Computed values

1. NaLiNb2O4 (No. 164): DFT (r2SCAN) net magnetic moment 0.00 μB per atom
2. InNbWN4 (No. 9): DFT (r2SCAN) net magnetic moment 0.00 μB per atom
3. thiospinel zinc thiochromite: DFT (r2SCAN) net magnetic moment 0.86 μB per atom [measured: saturation moment per atom 0.8571 μB (single crystal, in a saturating field, 1.5 K, pulsed-field magnetisation)]
4. Fe6Co2Al (No. 148): DFT (r2SCAN) net magnetic moment 2.11 μB per atom
5. Be3ScN3 (No. 194): DFT (r2SCAN) net magnetic moment 0.00 μB per atom
6. Ni6Ir (No. 63): DFT (r2SCAN) (remark: the magnetic order is undecided) net magnetic moment 0.72 μB per atom
7. Zn3AlAs3 (P2/m): r2SCAN+rVV10 net magnetic moment 0.00 μB per atom
8. GaV2O4 (No. 15): r2SCAN+U net magnetic moment 0.00 μB per atom
9. W2SiO6 (No. 164): DFT (r2SCAN) net magnetic moment 0.00 μB per atom
10. SrSc2IrO6 (No. 164): DFT (r2SCAN) net magnetic moment 0.00 μB per atom
11. ScHfPt6 (No. 123): DFT (r2SCAN) net magnetic moment 0.00 μB per atom
12. RuNbO5 (No. 9): r2SCAN+rVV10 net magnetic moment 0.00 μB per atom